{"formula": "TiAgAl2", "sg": "I-4m2, #119", "xc": "DFT-PBE", "volume [Å³ per atom]": 17}
{"formula": "B3 AlAs", "case": "-1% uniaxial deformation along [111]", "xc": "HSE06@PBE", "calculated band gap [eV]": 2.0, "measured": "unstrained AlAs (F-43m): band gap = 2.2 eV (0 K)"}
{"formula": "hcp Zn", "case": "under an applied pressure of 10 GPa", "xc": "DFT-PBEsol", "volume [Å³ per atom]": 13, "measured": "Zn (P63/mmc) at ambient pressure: volume = 15.21 Å³/atom (diffraction)"}
{"formula": "β-cristobalite SiO2", "sg": "I-42d, #122", "xc": "DFT-PBEsol", "volume [Å³ per atom]": 15, "measured": "SiO2 (P3221): volume = 12.55 Å³/atom (diffraction)"}
{"formula": "In2AlAs2Sb", "sg": "I-4m2, #119", "xc": "revTPSS", "calculated smallest direct gap [eV]": 0.190}
{"formula": "zinc-blende BN", "case": "under an applied pressure of 20 GPa", "xc": "HSE06@PBE", "calculated smallest direct gap [eV]": 10.84, "measured": "BN (hexagonal layered, P63/mmc): smallest direct gap = 6.36 eV (film, 300 K, photocurrent excitation spectroscopy)"}
{"formula": "ZnSiN2", "sg": "R3m, #160", "case": "-4.5% biaxial strain parallel to (0001), zero out-of-plane strain", "xc": "HSE06@PBE", "calculated band gap [eV]": 2.1}
{"formula": "ZB InP", "case": "(111)-plane biaxial strain: +1.5%", "xc": "DFT-PBE", "volume [Å³ per atom]": 27, "measured": "unstrained InP (F-43m): volume = 25.41 Å³/atom (diffraction)"}
{"formula": "Al2AsSb", "sg": "P-4m2, #115", "case": "+2% biaxial strain parallel to (001), zero out-of-plane strain", "xc": "GW (G0W0 from PBE)", "calculated band gap [eV]": 1.3}
{"formula": "rutile GeO2", "case": "(001)-plane biaxial strain: -3.6%", "xc": "SCAN", "volume [Å³ per atom]": 9, "measured": "unstrained GeO2 (P42/mnm): volume = 9.26 Å³/atom (diffraction)"}
{"formula": "rock-salt SrSe", "sg": "Fm-3m", "case": "+1.5% uniaxial strain along [001]", "xc": "PET-OMAD-S (machine-learned potential)", "energy relative to the unstrained cell [meV/atom]": 1.853, "uniaxial stress, positive in tension [GPa]": 1.297}
{"formula": "Heusler LiIrGa2", "case": "under an applied pressure of 12 GPa", "xc": "PET-OMAD-S (machine-learned potential)", "shear modulus (Hill average) [GPa]": 39.35, "Young's modulus (Hill average) [GPa]": 110.2, "elastic constant C11 [GPa]": 194.5, "elastic constant C12 [GPa]": 180.4, "elastic constant C44 [GPa]": 99.86, "Poisson's ratio (Hill average)": 0.401}